DFT results

Task: estimate the MACE-MPA-0+D3(BJ) (machine-learned potential) result for GeBiTe2Se (C2).
Answer: arithmetic mean of the Voigt and Reuss shear moduli 14.36 GPa, VRH-averaged elastic modulus E 36.92 GPa, highest phonon frequency at q = 0 for the cell used in the calculation 270.7 cm-1, mixing energy relative to GeBiTe$_3$ and GeBiSe$_3$ in the P$\bar{3}$1m structure 9.154 meV atom⁻¹ and Poisson's ratio (Voigt–Reuss–Hill average) 0.285

Task: estimate the PET-OMat-S (machine-learned potential) result for CaScRh$_2$ (P4/mmm, #123).
Answer: single-crystal elastic constant C44 36.27 GPa, Poisson's ratio (Voigt–Reuss–Hill average) 0.314, isotropic aggregate V$_P$ 4.593 km/s, transverse elastic wave velocity in the polycrystal 2.390 km/s and Debye temperature from elastic constants 301.5 K

Task: estimate the Hartree-Fock result for alpha-O (C2/m) (at 3 GPa).
Answer: net magnetic moment μ 1.00 Bohr magnetons per atom

Q: What does r2SCAN+SOC give for TiTa$_2$Mo$_3$ (Cmm2, #35)?
A: The ΔH$_f$ is -0.03 eV atom⁻¹.

Q: What does PET-OMat-S (machine-learned potential) give for Ti$_4$Si$_2$CN (P$\bar{3}$m1, #164)?
A: The arithmetic mean of the Voigt and Reuss shear moduli is 112.1 GPa, the VRH-averaged elastic modulus E is 277.0 GPa, the single-crystal elastic constant C11 is 283.4 GPa, the single-crystal elastic constant C12 is 102.0 GPa, the single-crystal elastic constant C13 is 112.5 GPa and the single-crystal elastic constant C33 is 359.5 GPa.

Q: What does N12 give for MgZr$_3$N (Pm$\bar{3}$m, #221)?
A: The density of electronic states g(E) within roughly 0.2 eV on either side of the Fermi level is 0.455 states/eV per atom, the arithmetic mean of the Voigt and Reuss shear moduli is 87.26 GPa, the VRH-averaged elastic modulus E is 215.8 GPa, the single-crystal elastic constant C11 is 243.6 GPa, the single-crystal elastic constant C12 is 83.15 GPa and the single-crystal elastic constant C44 is 92.27 GPa.

Q: What does r2SCAN+rVV10 give for ferroelectric LiNbO$_3$ (R3c, #161) (+0.5% biaxial strain parallel to (0001))?
A: The average volume per atom is 10.5 Å³ per atom.
In experiments on unstrained LiNbO3 (R3c), the volume is 10.62 Å³/atom (293 K, diffraction).

Task: estimate the r2SCAN meta-GGA result for Mg$_3$ZrPd$_4$ (P4/mmm, #123).
Answer: average volume per atom 16.4 Å³ per atom